First-principles data

- ZrTiCuIn (P4mm): mBEEF density of states N(E) averaged over approximately EF ± 0.2 eV 0.768 states/eV per atom
- AgCo3NbNi (R3m): DFT-PBEsol cell volume per atom 12.2 Å³/atom
- SrMn2P2 (P-3m1): HISS (remark: doubtful: it relaxed to a cell whose proportions differ from the given one's by over 8%) calculated bandgap energy 0.53 eV
- AlAs2B4P3 (R3m): SG4 (remark: without LO-TO splitting) top zone-centre optical mode 765 cm-1
- CaIrRuSi2 (I-4m2): DFT-PBEsol density of states N(E) averaged over approximately EF ± 0.2 eV 0.498 states/eV per atom, polycrystalline shear modulus in the Voigt-Reuss-Hill approximation 81.51 GPa, Hill-averaged Young's modulus 205.3 GPa, C11 265.6 GPa, C12 108.9 GPa, C13 87.29 GPa
- Sr3ZnGa3Si2 (P-62m): DFT (LDA) density of states N(E) averaged over approximately EF ± 0.2 eV 0.358 states/eV per atom
- BBeSi (F-43m): r2SCAN+SOC cell volume per atom 9.8 Å³/atom
- AlFeO2Sr6 (Fm-3m): DFT (LDA) (remark: doubtful) cell volume per atom 24.4 Å³/atom
- F6IrPb (R-3): LDA+SOC magnetic moment per atom 0.05 Bohr magnetons per atom
- Br2IK (P63/mmc): hybrid DFT (HSE06) formation energy -1.07 eV per atom
- CuIn4Rh3 (P4/mmm): hybrid DFT (HSE06) incompressibility 144 GPa
- Pb2Y (Cmcm), (100) plane strained biaxially by +0.75%: hybrid DFT (HSE06) cell volume per atom 28.5 Å³/atom [lab value: unstrained Pb2Y (Cmcm): volume = 27.77 Å³/atom (diffraction)]
- Be4OS3 (Amm2): r2SCAN+rVV10 directionally averaged hole effective mass (harmonic mean) 0.547 m0
- ordered Mg0.5Zn0.5S (I-42d), uniaxially strained by +3% along [110], zero transverse strain: MS1 calculated bandgap energy 3.27 eV
- Au3Pd (Pmm2): DFT (r2SCAN) cell volume per atom 16.9 Å³/atom
- CFKO3Sr (P-6m2): PBEsol+D3 (remark: doubtful: it includes the strain energy of another functional's geometry) formation energy -2.53 eV per atom
- ClSbSe (P21/m), constrained to the AsSeCl lattice: DD-r2SCANH calculated bandgap energy 1.38 eV
- CN3Nb4 (P-3m1): DFT-PBEsol cell volume per atom 10.6 Å³/atom
- Mg2S3SeZn2 (Cmm2): PET-OMAD-S (machine-learned potential) formation energy -1.06 eV per atom
- CaNNi2Si2 (I4/mmm): hybrid DFT (HSE06) C33 307.3 GPa, C44 69.48 GPa, Hill-averaged Poisson ratio 0.337, longitudinal sound velocity vl (polycrystalline) 6.719 km s⁻¹, polycrystalline transverse sound velocity 3.332 km s⁻¹, elastic-constant Debye temperature TD 467.3 K
- CuInY (P63/mmc): hybrid DFT (HSE06) (remark: without LO-TO splitting) top zone-centre optical mode 185 cm-1
- AlMn4Nb (F-43m): DFT-PBEsol incompressibility 232 GPa
- AgAuIn4 (P4/mmm): DFT-PBEsol cell volume per atom 23.4 Å³/atom
- FLi3O4S (P-43m): BLYP formation energy -2.04 eV per atom
- Ge3OSe5 (P1): DFT-PBEsol incompressibility 25 GPa
- NbW2CN2 (Amm2): LAK (remark: doubtful: it includes the strain energy of another functional's geometry) formation energy -0.38 eV per atom
- CCdN2 (R-3m), uniaxially strained by +1.5% along [1-100], zero transverse strain: HSE06@PBE calculated Eg^dir 3.526 eV
- Ba2Cu (I4/mmm): hybrid DFT (HSE06) (remark: without LO-TO splitting) top zone-centre optical mode 94 cm-1
- Ag2Ga2SSe3 (C2), (001) plane strained biaxially by -0.8%: hybrid DFT (HSE06) cell volume per atom 24.1 Å³/atom
- wurtzite GaP (P63mc), at 2 GPa: DFT (r2SCAN) low-frequency dielectric constant 10.9 [lab value: GaP (zincblende, F-43m) at ambient pressure: static permittivity = 11.1 (298 K)]
- Ca (Im-3m): DFT (LDA) density of states N(E) averaged over approximately EF ± 0.2 eV 1.469 states/eV per atom, average band velocity magnitude at EF 2.696 10⁵ m/s, energy relative to fcc 8.07 meV/atom
- Ag3Al2Au3 (P-62m): DFT (r2SCAN) cell volume per atom 16.9 Å³/atom